Simulation summary

Within DFT-PBEsol, the (100) surface of InAl3As4 (I4/mmm) (10.7 Å film) is found to have a γ_surf of 0.4 J/m^2. Within revPBE, the (010) Pt2GeSi surface (P2_1/m) (3.6 Å thick) is found to have a density of states within about 0.2 eV of the Fermi energy of 0.622 states/eV per atom. The (11-20) surface plane of SiC2 (silicon dicarbide) (P-3m1) (8.7 Å thick) was studied in DFT-PBE (remark: doubtful: it includes the strain energy of another functional's geometry), where its γ_surf equals 1.9 J/m^2. Within optB88-vdW, an isolated sheet of HfTiGe2Te8 (Cm) (2L) is found to have an IP of 4.9 eV. Cd2HgTe3 (I-4m2) was studied in HSE06@PBE, where its calculated largest energy gap near the Fermi level equals 0.977 eV and its calculated energy of the lowest unoccupied state relative to the highest occupied state equals 0.977 eV. Pd2Pt2SiGe3 (Pm) was studied in MACE-MPA-0 (machine-learned potential), where its bulk elastic modulus equals 137 GPa. Within DFT-PBEsol, WGeSi (I4mm) is found to have a formation enthalpy of -0.2 eV atom⁻¹. In the lab, In2S3 (I41/amd) shows a bulk modulus of 63 GPa (powder, high-pressure X-ray diffraction). In2S3 (R-3c) was studied in DFT (LDA), where its bulk elastic modulus equals 86 GPa. the (010) SiGe surface (Ama2) (hydrogen-terminated film, 11.1 Å thick) was studied in DFT-PBEsol, where its E_surf with the bulk solid and H2 molecules as reference states equals 0.509 J/m^2. Within DFT-PBEsol, a neutral Li interstitial in NaAgSe (P4/nmm) (24-atom cell, from the pure elements) (remark: doubtful: it includes the strain energy of another functional's geometry) is found to have an energy of formation of 0.5 eV. Within HSE06@PBE, the (010) δ-caesium lead iodide surface (Pnma) (4.8 Å thick) is found to have a calculated electronic band gap of 3.9 eV. the (010) AgTlTe surface (Pnma) (9.9 Å thick) was studied in MACE-MPA-0 (machine-learned potential), where its γ_surf equals 0.2 J/m^2.